Simulation summary

With HSE, we obtain for MnCo [Pmma] (at 2 GPa) a computed band gap of 0.00 eV.
With HSE06+BSE, we obtain for Zn2Ga3ScO8 [R-3m] (on the lattice of Zn2Ga3AlO8) a refractive index at 589 nm with excitons of 1.976.
Calculations on RhY [P21/m] with r²SCAN yield a lattice constant a of 3.815 Å, a lattice constant b of 4.154 Å, a lattice constant c of 5.647 Å, a density of 7.564 g/cm³, a mean distance to the nearest neighbour of 2.813 Å and a mean distance from Y to its 7 nearest neighbours of 2.943 Å.
With SevenNet-0 (machine-learned potential), we obtain for K2TiRuC6 [Fm-3m] a formation energy of 1.43 eV/atom.
With PET-OMat-S (machine-learned potential), we obtain for Ga7N3As4 [R3] a formation energy of -0.22 eV/atom.
Calculations on GaAlAu4Mg2Ca2 [C222] with WC yield a density of states within about 0.4 eV of the Fermi level of 0.442 states/eV per atom.
With GGA-PBEsol, we obtain for Zr6WPt [I4/mmm] (at 3 GPa) (remark: without LO-TO splitting) a highest zone-center phonon frequency of 206 cm-1.
Calculations on Mo2CuYO8 [P-1] with MACE-MPA-0 (machine-learned potential) yield a volume of 13.4 Å³/atom. As measured, Mo2CuYO8 (Pbca) has a volume of 14.91 Å³/atom (diffraction).
Calculations on MnAl [Pm-3m] (+1% biaxial strain in the (111) plane) with SevenNet-l3i5 (machine-learned potential) (remark: without LO-TO splitting) yield a highest zone-center phonon frequency of 306 cm-1.
With r²SCAN, we obtain for ThCdK2Te2S2 [P2/m] a mean electron effective mass of 0.58 m_e.
With Stillinger-Weber (force field), we obtain for Zn3Hg4Se2Te5 [R3m] (+2.4% biaxial strain in the (11-20) plane) an energy relative to the unstrained cell of 7.685 meV/atom and a mean in-plane stress, positive in tension of 1.693 GPa.
With HSE, we obtain for K3ZnF6 [P-1] (+3% biaxial strain in the (001) plane, other dimensions held) (remark: doubtful: a missing or small moment may come from starting with too little spin, or none) a density of states within about 0.2 eV of the Fermi level of 0.568 states/eV per atom.